Simulation summary

Within DFT (PBEsol), Al8MoTi3 in Imm2 (+1.5% biaxial strain parallel to (001)) is found to have an a-axis lattice constant of 3.959 Å, a unit-cell parameter b of 3.982 Å, a unit-cell parameter c of 23.80 Å, a crystal density of 4.030 g/cm^3, an avg. NN distance r_NN of 2.697 Å and a distance from titanium to the closest atom in its first coordination shell of 2.713 Å. Within PET-OMat-S (machine-learned potential), GaN (strained +3% in shear between [1-100] and [0001]) is found to have a lowest Γ-point phonon frequency excluding acoustic modes (imaginary reported as negative) of 139.2 cm^-1. Within DFT (r2SCAN), GeSi2 in Imm2 (-0.8% biaxial strain parallel to (001)) is found to have a lowest Γ-point phonon frequency excluding acoustic modes (imaginary reported as negative) of 108.9 cm^-1. Within DFT (r2SCAN), RuIr in P4/mmm (on the lattice of NbIr) is found to have a density of electronic states g(E) within roughly 0.2 eV on either side of the Fermi level of 1.140 states/eV per atom and an average band velocity magnitude at E_F of 5.829 10⁵ m/s. Within MACE-MPA-0 (machine-learned potential), Ti2LuScO6 in P-3m1 is found to have a G_H of 58.01 GPa, a Young's modulus E in the Hill approximation of 156.9 GPa, an elastic stiffness coefficient c11 of 269.7 GPa, an elastic stiffness coefficient c12 of 179.4 GPa, an elastic stiffness coefficient c13 of 120.0 GPa and an elastic stiffness coefficient c33 of 238.2 GPa. RuCrB in Pmma was studied in DFT (PBE), where its a-axis lattice constant equals 10.53 Å, its unit-cell parameter b equals 2.877 Å and its unit-cell parameter c equals 6.207 Å. Within DFT (r2SCAN), LuGa3O6 in Cm is found to have a hole effective mass (harmonic mean over directions) of 1.265 m0. Within PBEsol+U, HfZrSi2O8 in Immm is found to have a volume of 10 Å3/atom. InCa2N in Cmcm was studied in DFT (PBE), where its E_form equals -0.7 eV atom⁻¹. GaInAsP in Cm was studied in PET-OMat-S (machine-learned potential), where its E_form equals -0.3 eV atom⁻¹. Within DFT (LDA), SbVSe4 in P-6m2 (↑↓↑↓ spin stacking of (10-10) planes) is found to have a net magnetic moment μ of 0.0 μB per atom. LuSc2N3 in Immm (+2.4% uniaxial strain along [001], other dimensions held) was studied in WC, where its theoretical energy gap equals 0.0 eV. Within DFT (PBEsol), Zn3P2 in Pn-3m is found to have an E_form of 0.2 eV atom⁻¹. In the lab, Zn3P2 (P42/nmc) shows a formation enthalpy of -38 kcal/mol (298 K). Within DFT (PBEsol), PtCo3Fe2 in Cmmm (-1.6% biaxial strain parallel to (100)) is found to have a net magnetic moment μ of 1.8 μB per atom. TiO2 in P3121 was studied in revPBE (remark: doubtful: it includes the strain energy of another functional's geometry), where its E_form equals -2.9 eV atom⁻¹. In experiments on TiO2 (phase not stated), the formation enthalpy is -938.7 kJ/mol (298 K). PtSi in P63mc was studied in DFT (PBEsol), where its crystal density equals 9.848 g/cm^3, its avg. NN distance r_NN equals 2.322 Å, its a-axis lattice constant equals 3.524 Å, its unit-cell parameter c equals 6.998 Å and its shortest interatomic distance involving Pt equals 2.322 Å. Experimentally, PtSi (MnP type, Pnma) has a density of 12.394 g/cm³ (X-ray density). Within PET-OMat-S (machine-learned potential), CaSnS2 in Cmmm is found to have an E_form of -1.3 eV atom⁻¹. Within MACE-MPA-0+D3(BJ) (machine-learned potential), tetragonal BiOBr is found to have a volume of 21 Å3/atom. As measured, BiOBr (P4/nmm) has a volume of 20.64 Å³/atom (diffraction). KCl was studied in DFT (r2SCAN), where its volume equals 31 Å3/atom. As measured, KCl (Fm-3m) has a volume of 30.94 Å³/atom (diffraction). Sn6AgCuAu4 in P3m1 (uniaxially strained by +0.5% along [0001]) was studied in revPBE, where its density of electronic states g(E) within roughly 0.4 eV on either side of the Fermi level equals 0.334 states/eV per atom. Within rev-vdW-DF2, HfSnS2Se2 in Pm (at 1 GPa) is found to have a volume of 24 Å3/atom. Within DFT (PBEsol), chalcopyrite BeSiAs2 (remark: doubtful) is found to have an average electronic part of the relative permittivity of 10.98 and an orientationally averaged refractive index in the long-wavelength limit of 3.314. Within GW (G0W0@PBE), wurtzite GaAs in P63mc is found to have a theoretical energy gap of 1.3 eV. In experiments on GaAs (sphalerite, F-43m), the band gap is 1.42 eV (298 K). Within DFT (PBE), VTa3Se10 in Cm is found to have a density of electronic states g(E) within roughly 0.4 eV on either side of the Fermi level of 0.506 states/eV per atom. Within PBE+D4, NaAlTe2 in I4/mcm (remark: doubtful) is found to have a hole effective mass (harmonic mean over directions) of 0.487 m0. Fe3Si in Fm-3m (at 20 GPa) was studied in DFT (PBE), where its a-axis lattice constant equals 5.452 Å, its crystal density equals 8.017 g/cm^3, its avg. NN distance r_NN equals 2.361 Å, its distance from silicon to the closest atom in its first coordination shell equals 2.361 Å, its distance from silicon to the furthest atom in its first coordination sphere equals 2.361 Å and its volumetric change equals -7.713 %. In the lab, Fe3Si (Fm-3m) at ambient pressure shows a = 5.64 Å. In the lab, Fe3Si (cubic, Fm-3m) at ambient pressure shows a density of 7.23 g/cm³. Within PET-MAD-S 1.6 (machine-learned potential), ordered Hf0.25Ti0.75Si in Pmm2 is found to have a volume of 15 Å3/atom. TiGe in F-43m was studied in DFT (PBE), where its volume equals 25 Å3/atom. ordered Al0.625Ga0.375N in P-4 (-2.4% biaxial strain parallel to (100)) was studied in DFT (PBE), where its E(ε) − E(0) equals 11.38 meV atom⁻¹ and its mean biaxial stress (tension positive) equals -7.029 GPa. AuNaC2N2 in R-3 was studied in MACE-MPA-0 (machine-learned potential), where its E_form equals -0.1 eV atom⁻¹. CuPt-ordered InP0.5As0.5 (under uniaxial strain of +1% in the [0001] direction, other dimensions fixed) was studied in PBE+D3(BJ), where its lowest Γ-point phonon frequency excluding acoustic modes (imaginary reported as negative) equals 44.16 cm^-1. Within DFT (PBE), LaRbS2 in R-3m (under uniaxial strain of +1.6% in the [0001] direction, other dimensions fixed) is found to have a theoretical energy gap of 2.6 eV. Experiment gives LaRbS2 (R-3m) a band gap of 3.84 eV (doped, band edge in photoluminescence excitation).